DFT results

magnesium orthogermanate in Imma / DFT-PBEsol / calculated max. energy gap near E_F: 2.990 eV / calculated energy separation between the highest filled and lowest empty states: 2.990 eV; vs experiment: Mg2GeO4 (spinel, Fd-3m): optical gap = 5.1 eV (film, spectroscopic ellipsometry)
Bi2Si3O9 in P63/m / PBE0 / calculated max. energy gap near E_F: 5.744 eV / calculated energy separation between the highest filled and lowest empty states: 5.744 eV
tetragonal BTO in P4mm, S atom occupying an O lattice site (S_O) (next to 1 Ti), 8.33% S substitution / DFT-HSE06 / calculated max. energy gap near E_F: 2.966 eV / calculated energy separation between the highest filled and lowest empty states: 2.966 eV; vs experiment: BaTiO3 (P4mm): band gap = 3.3 eV (n-type)
rock-salt yttrium mononitride in Fm-3m / DFT-HSE06 / calculated max. energy gap near E_F: 1.068 eV / calculated energy separation between the highest filled and lowest empty states: 1.068 eV; vs experiment: band gap = 1.5 eV
Hf2SnS4Se2 in Cm, neutral Hf-site vacancy (V_Hf) (site 2 of 2), periodic cell with 27 atoms / M06-HF / calculated max. energy gap near E_F: 5.880 eV / calculated energy separation between the highest filled and lowest empty states: 5.880 eV
CsC2O2 in C2/m, B atom occupying a C lattice site (B_C), 1/16 substitution / HSEsol / calculated max. energy gap near E_F: 2.619 eV / calculated energy separation between the highest filled and lowest empty states: 1.419 eV / net magnetic moment of the simulation cell (spin only): 1 μB / maximum spin magnetic moment on a single atom: 0.111 μB
MgO in Fm-3m, Ge substituting for Mg, 1 in 27 / DFT-HSE06 / calculated max. energy gap near E_F: 3.885 eV / calculated energy separation between the highest filled and lowest empty states: 3.885 eV; vs experiment: undoped MgO (Fm-3m): band gap = 7.8 eV (direct)
wolframite-type MgWO4 in P2/c, Hf substituting for W, 1 in 8 / r2SCAN+D3(BJ) / calculated max. energy gap near E_F: 2.800 eV / calculated energy separation between the highest filled and lowest empty states: 0.629 eV; vs experiment: MgWO4 (P2/c): optical gap = 4.17 eV (at an unstated temperature, by ultraviolet–visible spectroscopy, on a sample made by solid-state reaction)
GaAlBP3 in P3m1, S atom occupying a P lattice site (S_P) (next to 1 B), 1/27 substitution / DFT-r2SCAN / calculated max. energy gap near E_F: 1.204 eV / calculated energy separation between the highest filled and lowest empty states: 0.000 eV
MgZn2S3 in Pmn21, Sb atom occupying a S lattice site (Sb_S) (next to 1 Mg and 3 Zn), 1/12 substitution / DFT-r2SCAN / calculated max. energy gap near E_F: 1.651 eV / calculated energy separation between the highest filled and lowest empty states: 0.000 eV
CsK2PdF5 in P4/mbm / DFT-HSE06 / calculated max. energy gap near E_F: 4.729 eV / calculated energy separation between the highest filled and lowest empty states: 4.729 eV
In4Al4P5Sb3 in Pm, neutral Al-site vacancy (V_Al) (site 1 of 4), periodic cell with 64 atoms / DFT-HSE06 / calculated max. energy gap near E_F: 0.720 eV / calculated energy separation between the highest filled and lowest empty states: 0.000 eV
CaIrO3-type magnesium metasilicate, Pt atom occupying a Si lattice site (Pt_Si), 1/6 substitution / DD-RSH-CAM / calculated max. energy gap near E_F: 6.665 eV / calculated energy separation between the highest filled and lowest empty states: 6.665 eV; vs experiment: undoped MgSiO3 (enstatite, Pbca): band gap = 8.8 eV (300 K, normal-incidence specular reflectance)
C6NH6Br3 in P21/m, neutral C-site vacancy (V_C) (site 6 of 6), periodic cell with 32 atoms / rev-vdW-DF2 / calculated max. energy gap near E_F: 2.272 eV / calculated energy separation between the highest filled and lowest empty states: 0.370 eV
CaH2PbO2Br2 in Cm, F atom occupying an O lattice site (F_O) (3-fold site), 1/8 substitution / DFT-PBEsol / calculated max. energy gap near E_F: 2.980 eV / calculated energy separation between the highest filled and lowest empty states: 0.000 eV
Li2O in Pnma, P substituting for O, 12.5% P / DFT-r2SCAN / calculated max. energy gap near E_F: 2.074 eV / calculated energy separation between the highest filled and lowest empty states: 0.036 eV; vs experiment: undoped Li2O (Fm-3m): optical gap = 6.6 eV (optical absorption)
InGa3P3Sb in Pm / mTASK / calculated max. energy gap near E_F: 0.789 eV / calculated energy separation between the highest filled and lowest empty states: 0.789 eV
In7P3As4 in R3, Sn atom occupying an As lattice site (Sn_As) (site 2 of 2), 1/8 substitution / DD-r2SCANH / calculated max. energy gap near E_F: 0.229 eV / net magnetic moment of the simulation cell (spin only): 1 μB / maximum spin magnetic moment on a single atom: 0.122 μB
RbKAu2S2 in Amm2, P atom occupying a S lattice site (P_S) (6-fold site), 1/8 substitution / HISS (remark: doubtful) / calculated max. energy gap near E_F: 1.664 eV
anatase titania in I41/amd, Lu atom occupying a Ti lattice site (Lu_Ti), 1/10 substitution / DD-PBE0 / calculated max. energy gap near E_F: 3.238 eV / calculated energy separation between the highest filled and lowest empty states: 0.000 eV; vs experiment: undoped TiO2 (anatase, I41/amd): band gap = 3.3 eV (approximate value)
MgCdO2 in Pmmn, neutral O-site vacancy (V_O) (next to 4 Cd and 2 Mg), periodic cell with 32 atoms / DFT-HSE06 / calculated max. energy gap near E_F: 2.253 eV / calculated energy separation between the highest filled and lowest empty states: 2.253 eV
Ca5H5BrCl9 in P1, two dopants in close proximity / DFT-HSE06 / calculated max. energy gap near E_F: 6.963 eV / calculated energy separation between the highest filled and lowest empty states: 6.963 eV
aluminum nitride in P42/mnm, In atom occupying an Al lattice site (In_Al), 1/32 substitution / evGW@r2SCAN / calculated max. energy gap near E_F: 5.743 eV / calculated energy separation between the highest filled and lowest empty states: 5.743 eV; vs experiment: undoped AlN (hexagonal): band gap = 6.2 eV (300 K, direct)
beta-zinc molybdate, P atom occupying an O lattice site (P_O) (3-fold site), 1/32 substitution / DFT-HSE06 (remark: doubtful) / calculated max. energy gap near E_F: 1.632 eV; vs experiment: undoped ZnMoO4 (P2/c): band gap = 3.17 eV (powder, diffuse reflectance)